{"compound": "HfPdAgSi2", "space_group": "I-4m2, no. 119", "system": "at the lattice parameters of HfPdCuSi2", "method": "DFT-HSE06", "computed energy band gap [eV]": 0.0}
{"compound": "Al4GeO8", "space_group": "C2/m, no. 12", "system": "uniaxial strain ε = +2% along [100]", "method": "DSH", "computed energy band gap [eV]": 8.0}
{"compound": "macedonite (lead titanate)", "system": "[100] axis strained by +2%, remaining dimensions unchanged", "method": "evGW0@r2SCAN", "computed energy band gap [eV]": 4.1}
{"compound": "GdMoN3", "space_group": "Cmcm, no. 63", "method": "DFT-HSE06", "computed energy band gap [eV]": 1.5}
{"compound": "Ag2B2SeTe3", "space_group": "C2", "system": "+1.5% biaxial strain in the (001) plane", "method": "DFT-HSE06", "computed energy band gap [eV]": 1.8}
{"compound": "TiIrRuGe", "space_group": "I-4m2, no. 119", "method": "DFT-HSE06", "computed energy band gap [eV]": 0.0}
{"compound": "Mg2CdZnO4", "space_group": "R-3m", "system": "+3% uniaxial strain along [0001]", "method": "v2-sregTM", "computed energy band gap [eV]": 1.8}
{"compound": "BaSrLuAsO6", "space_group": "F-43m", "method": "DSH", "computed energy band gap [eV]": 6.7}
{"compound": "scandium niobate", "space_group": "Pnc2, no. 30", "system": "at the lattice parameters of AlNbO4", "method": "HISS", "computed energy band gap [eV]": 5.6, "experiment": "unstrained ScNbO4 (monoclinic wolframite-type, P2/c): band gap 4.8 eV (powder, UV-vis diffuse reflectance)"}
{"compound": "Mg2Hg4Se3S3", "space_group": "P1, no. 1", "method": "DFT-r2SCAN", "computed energy band gap [eV]": 0.8}
{"compound": "LuSbI6", "space_group": "C2", "system": "+2% biaxial strain in the (001) plane", "method": "HSE06+D3(BJ)", "computed energy band gap [eV]": 3.0}
{"compound": "BAl3Sb4", "space_group": "R3m, no. 160", "method": "HISS", "remark": "doubtful", "computed energy band gap [eV]": 0.5}